Formula	Symmetry	Case	Theory	Remark	Result	lab value
Cu2Nb4O11	C2/m	-	SevenNet-0+D3(BJ) (machine-learned potential)	-	B<sub>0</sub> 76 GPa	-
W<sub>2</sub>CrN<sub>3</sub>	P-6m2, hexagonal	using the W<sub>2</sub>MoN<sub>3</sub> cell parameters	r2SCAN meta-GGA	-	density of states within about 0.2 eV of the Fermi energy 0.418 states/eV per atom; DOS spin polarization near E<sub>F</sub> 6.30 %; largest local magnetic moment (spin contribution) 3.478 μ_B	-
VGe<sub>2</sub>Sb	P3m1, trigonal	-	DFT-LDA	doubtful: it includes the strain energy of another functional's geometry	formation energy 0.30 eV per atom	-
In<sub>2</sub>O<sub>3</sub>	P-3m1, trigonal	-	PBE+D3(BJ)	doubtful	direction-averaged optical dielectric constant 5.950; directionally averaged long-wavelength refractive index 2.439	In2O3 (Ia-3): electronic permittivity = 4.08 (single crystal); In2O3 (cubic, Tl2O3 type, Ia-3): refractive index = 2.08 (at 589.3 nm)
CdI2-type FeBr2	P-3m1	+2% uniaxial strain along [11-20]	r2SCAN+rVV10	-	net magnetic moment μ 1.33 Bohr magnetons per atom	unstrained FeBr2 (P-3m1): saturation moment per atom = 1.416 μB (in a saturating field, 4.2 K, magnetization above the metamagnetic transition at 3.15 T)
ordered Mo<sub>0.5</sub>W<sub>0.5</sub>Te<sub>2</sub>	-	nanosheet, in-plane ε<sub>xx</sub> = ε<sub>yy</sub> = +1.5%	DFT-LDA	-	mean nearest-neighbour (NN) spacing 2.705 Å; distance between the outermost atomic planes 3.566 Å; minimum distance from W to its nearest neighbors 2.707 Å; longest center-to-vertex distance in the W coordination polyhedron 2.710 Å	-
scheelite SrWO<sub>4</sub>	I4<sub>1</sub>/a, tetragonal	under an applied pressure of 10 GPa	HSE06@PBE	-	theoretical bandgap energy 6.34 eV	-
ordered Mg<sub>0.75</sub>Zn<sub>0.25</sub>O	P4/mmm, tetragonal	[001] axis strained uniaxially by -3%	DFT-LDA	-	lowest zone-center optical phonon frequency (negative if imaginary) 148.4 cm^-1; direction-averaged optical dielectric constant 3.539; directionally averaged long-wavelength refractive index 1.881; n<sub>e</sub> − n<sub>o</sub> -0.051	-